With r²SCAN+D3(BJ), we obtain for LaOI (space group P4/nmm) an atomic volume of 26.3 Å^3/atom. Measurements on LaOI (P4/nmm) find a volume of 26.12 Å³/atom (diffraction). Calculations on $\mathrm{V_{Cd}}$ (q = 0) (next to 4 S) in Cd$_{5}$HgS$_{5}$Se (space group P31m) (36-atom cell) with PBEsol (remark: doubtful) yield a net spin magnetization integrated over the cell of 0.495 μB and a largest atomic spin magnetic moment of 0.048 μB. With r2SCAN, we obtain for a (11$\bar{2}$0)-oriented surface of Ca$_{2}$N (space group R$\bar{3}$m) (8.9 Å film) a surface energy σ of 0.94 J/m^2. Calculations on a two-dimensional structure of H$_{4}$MgMnO$_{4}$ with LDA+U (remark: not the ground state; doubtful: it includes the strain energy of another functional's geometry) yield an E$_{mix}$ (reference: H$_{2}$MgO$_{2}$ and H$_{2}$MnO$_{2}$ sheets of the same type) of 3.128 meV/atom. Calculations on $\mathrm{V_{B}}$ (q = 0) in Al$_{3}$BN$_{4}$ (space group Cmc2$_{1}$) (32-atom cell) with PBE (remark: doubtful: the moment doesn't fit the electron count, so bands are partly filled on this k-mesh) yield a net spin magnetization integrated over the cell of 2.5 μB and a largest atomic spin magnetic moment of 0.393 μB. With r2SCAN, we obtain for a (010)-oriented surface of W$_{3}$Ge$_{2}$Si$_{4}$ (space group C2/m) (4.6 Å film) a workfunction of 4.60 eV. Calculations on $\mathrm{V_{Al}}$ (q = 0) (8-fold site) in Co$_{4}$NiAl$_{5}$ (space group P4/m) (30-atom cell, from the pure elements) with SevenNet-l3i5 (machine-learned potential) yield an E$_{form}$ of 3.10 eV. Calculations on Mg$_{2}$NiZnSn$_{2}$ (space group R3m) with PBEsol yield a unit cell dimension a of 4.366 angstrom, a c-axis lattice parameter of 21.56 angstrom, a crystal density of 5.741 g/cm³, a mean nearest-neighbour (NN) spacing of 2.612 angstrom and a shortest interatomic distance of 2.555 angstrom. With PBEsol, we obtain for $\mathrm{N_{C}}$ (q = 0) in TiZrCN (space group R3m) (28-atom cell) a DOS within ~0.4 eV of E$_{F}$ of 0.300 states/eV per atom. With SevenNet-l3i5 (machine-learned potential), we obtain for $\mathrm{Pd_{S}}$ (q = 0) (site 3 of 3) in Ta$_{2}$PdS$_{6}$ (space group C2/m) (27-atom cell, from the pure elements) (remark: doubtful: it includes the strain energy of another functional's geometry) an E$_{form}$ of 1.34 eV. Calculations on N substituting for O (next to 1 Mo) in WMoO6 (space group P4/n) (8.33% N) with PBE yield a calculated energy gap between occupied and unoccupied states of 0.000 eV. Calculations on VSn$_{2}$S$_{2}$Se$_{4}$ (space group C2/m) with PBE+D3(BJ) yield a DOS within ~0.2 eV of E$_{F}$ of 0.567 states/eV per atom, a spin polarization near E$_{F}$ of 60.95 % and a largest atomic spin magnetic moment of 1.156 μB. Calculations on a two-dimensional structure of MoSeTe (space group P6$_{3}$mc) (2 layers) with PBE+D3(BJ) yield a cleavage energy E$_{cl}$ of 0.66 J/m^2. With PBE0, we obtain for a neutral S-on-Hf antisite in HfSnSSe3 (space group P3m1) (24-atom cell) a calculated width of the largest electronic gap close to E$_{F}$ of 1.929 eV and a calculated energy gap between occupied and unoccupied states of 1.929 eV. With HSE06@PBE, we obtain for YAl$_{3}$N$_{4}$ (space group Cm) a calculated band gap of 3.59 eV. Calculations on AlIn$_{2}$Ga$_{3}$Sb$_{6}$ (space group C222) with LDA yield a DOS within ~0.4 eV of E$_{F}$ of 0.399 states/eV per atom.